Computed values

With optB88-vdW, we obtain for InAl4PAs4 in #44 a computed lowest direct band-gap energy E_dir of 1.233 eV.
Calculations on Fe2AlGe in #123 with PET-OMat-S (machine-learned potential) (remark: without LO-TO splitting) yield a highest Γ-point phonon frequency of 365 cm^-1.
With WC, we obtain for Mg2Cd2SeS3 in #1 a volume per atom of 23.4 A^3/atom.
With SCAN, we obtain for tetranickel nitride in #221 (+2.4% isotropic strain within the (001) plane) (remark: doubtful: the cells may be in different spin or electronic states, so their differences needn't come from the stated change) a net magnetization of 0.29 μB per atom.
Calculations on CuPS3 in #136 (+1.2% [001] uniaxial strain) with r2SCAN+D4 yield an energy relative to the unstrained structure of 0.571 meV per atom and an applied uniaxial stress (σ > 0 for tension) of 0.755 GPa.
Calculations on VPb2I6 in #12 with HSE06 yield a highest spin moment of any atom of 2.833 Bohr magnetons.
Calculations on GaB2As2Sb in #119 with PBEsol yield a formation energy from the elements of 0.15 eV atom⁻¹.
With HSE06, we obtain for MoNiAl2 in #123 a volume per atom of 13.4 A^3/atom.
Calculations on lithium bismuthide in #194 with HSE06 yield a volume per atom of 20.8 A^3/atom.
Calculations on Ni2Co3Pd in #187 (biaxially strained by -1.5% in the (11-20) plane, cell otherwise fixed) with PET-OMat-S (machine-learned potential) (remark: without LO-TO splitting) yield a highest Γ-point phonon frequency of 305 cm^-1.
With PBEsol, we obtain for CuAgCdSnSTe3 in #1 a formation energy from the elements of -0.21 eV atom⁻¹.
Calculations on MgZnSn2Se3Te in Cm with AM05 yield a m_e* of 0.25 m₀.
Calculations on CuPt-ordered GaAs0.5Sb0.5 in #160 (-1.5% isotropic strain within the (0001) plane) with PET-MAD-S 1.6 (machine-learned potential) yield an energy relative to the unstrained structure of 4.649 meV per atom and a direction-averaged in-plane stress σ_ip (positive for tension) of -1.968 GPa.
With OFR2, we obtain for Mg2ZnCdTe4 in #6 (+1.2% isotropic strain within the (001) plane) a volume per atom of 32.3 A^3/atom.
With r2SCAN, we obtain for BaTeSeS in #25 a volume per atom of 30.3 A^3/atom.
Calculations on Cu2GeS2Te in Imm2 (-1% uniaxial strain along [010]) with HSE06 yield a volume per atom of 21.2 A^3/atom.
Calculations on LaAgPt2In2 in Cccm with r2SCAN yield a crystallographic density D_x of 11.21 g/cm³, a mean distance to the closest neighbouring atom of 2.850 Å, an a-axis length of 5.869 Å, a b of 9.998 Å, a c-axis length of 8.749 Å and a ⟨d_NN⟩ (In site, 6-fold coordination) of 2.758 Å.
With PET-OMAD-S (machine-learned potential), we obtain for CsLiTeBr6 in P312 a Hill-averaged shear modulus G_H of 4.37 GPa, a modulus of elasticity (Hill average) of 11.57 GPa, an elastic stiffness constant C11 of 18.14 GPa, an elastic stiffness constant C12 of 7.88 GPa, an elastic stiffness constant C13 of 8.46 GPa and an elastic stiffness constant C33 of 14.08 GPa.
With PBEsol, we obtain for CdZnSi2SbP3 in #1 (under 4 GPa) a lowest zone-center optical phonon frequency (negative if imaginary) of 56.76 cm^-1.
With HSE06, we obtain for Hg5S2SeTe2 in #12 (same cell size and shape as Sn5S2SeTe2) an electronic DOS in a window of about ±0.2 eV centered on the Fermi energy of 0.164 states/eV per atom.
Calculations on c-boron nitride with PBEsol yield a volume per atom of 5.9 A^3/atom. Measurements on it find a volume of 5.91 Å³/atom (diffraction).
Calculations on ordered Hf0.5Ti0.5Au in #99 (under 10 GPa) with PBEsol yield a computed band-gap energy of 0.00 eV.
With PBEsol on HSE06 bands + SOC, we obtain for ordered Mg0.75Zn0.25O in #156 (+2% [0001] uniaxial strain) an electron mobility (directional average, 300 K) of 194.6 cm² V⁻¹ s⁻¹, an electron mobility along the stress direction at 300 K of 170.6 cm² V⁻¹ s⁻¹ and a μ_n (⊥ stress, avg., 300 K) of 206.6 cm² V⁻¹ s⁻¹.
With rVV10, we obtain for HfTaSnSe6 in P3m1 a formation energy from the elements of -0.73 eV atom⁻¹.